Calculated properties

We ran r2SCAN+rVV10 on Pb2SBr2 (space group #166) and found that its m_h* (harmonic average over directions) is 0.481 m_0.

As measured, BN (hexagonal (h-BN), P63/mmc) has a smallest direct gap of 6.45 eV (film, doped, 300 K, photocurrent excitation spectroscopy). When c-boron nitride (+1.5% shear deformation between [110] and [001]) is calculated with GFN1-xTB (tight binding), the calculated direct band gap is 9.602 eV.

We ran hybrid DFT (HSE06) on BaCaCdSe3 (barium calcium cadmium selenide) (space group #63) (at the lattice parameters of BaCaCdS3) and found that its calculated direct band gap is 2.939 eV.

We ran AM05 on D019 Ni3In ((11-20) in-plane biaxial strain of +4.5%) and found that its net magnetization is 0.12 μB/atom.